Computed values

1. dilithium disulfide [#2]: mBJ calculated lowest direct band-gap energy E_dir 2.701 eV
2. BaSrHgAs2 [#36], on the lattice of BaSrHgP2: DFT-LDA (remark: doubtful: the gap is so narrow that the bands may be crossed or inverted) calculated lowest direct band-gap energy E_dir 0.085 eV
3. Ti2Si5C7 [#160]: B3LYP calculated lowest direct band-gap energy E_dir 2.438 eV, Voigt–Reuss–Hill shear modulus 112.9 GPa, VRH-averaged elastic modulus E 284.5 GPa, elastic stiffness constant C11 411.0 GPa, elastic stiffness constant C12 98.33 GPa, elastic stiffness constant C13 81.00 GPa
4. Cu2CdSiS2Te2 [C2], -2% uniaxial strain along [001]: r2SCAN meta-GGA calculated lowest direct band-gap energy E_dir 1.025 eV
5. In4GaPAs4 [R3m], +3% biaxial strain in the (0001) plane: HISS calculated lowest direct band-gap energy E_dir 0.644 eV, strain energy 20.93 meV per atom, mean in-plane stress (negative in compression) 4.066 GPa
6. rubidium aluminate [#122]: GW (G₀W₀@HSE06) calculated lowest direct band-gap energy E_dir 6.934 eV
7. Sc2CF2 [#166], +1.5% biaxial strain in the (0001) plane: HISS calculated lowest direct band-gap energy E_dir 2.915 eV
8. BSiSbN4 [#146], on the lattice of BSiPN4: r2SCAN meta-GGA (remark: doubtful: two programs disagree under PBEsol) calculated lowest direct band-gap energy E_dir 4.311 eV
9. ordered Cd0.25Hg0.5Zn0.25Te [#115]: GW (G₀W₀@HSE06) calculated lowest direct band-gap energy E_dir 0.909 eV
10. rubidium azide [#166], on the lattice of KN3: SCAN0 calculated lowest direct band-gap energy E_dir 6.738 eV
11. HfO2 [P42/nmc], +1.5% uniaxial strain along [001]: DD-RSH-CAM calculated lowest direct band-gap energy E_dir 7.415 eV; vs observed: unstrained HfO2 (monoclinic, P21/c): smallest direct gap = 5.61 eV (powder, 300 K, diffuse reflectance)
12. ordered Cd0.25Zn0.75S [#160], at 0.5 GPa: HSE06 hybrid DFT calculated lowest direct band-gap energy E_dir 2.683 eV; vs observed: Cd0.25Zn0.75S (alloy, P63mc): band gap = 3.2 eV (film, optical absorption)
13. zinc-blende ZnS [F-43m], -2% uniaxial strain along [001]: SCAN+rVV10 calculated lowest direct band-gap energy E_dir 2.655 eV; vs observed: unstrained ZnS (β, F-43m): band gap = 3.54 eV (300 K)
14. ordered Ga0.75Al0.25P0.25As0.75 [#25], -0.75% uniaxial strain along [010]: DD-r2SCANH calculated lowest direct band-gap energy E_dir 1.951 eV
15. NaLiTe [#131]: optB86b-vdW calculated lowest direct band-gap energy E_dir 2.480 eV
16. ordered Sn0.5Si0.5O2 [#82], at 2.5 GPa: DSH calculated lowest direct band-gap energy E_dir 7.936 eV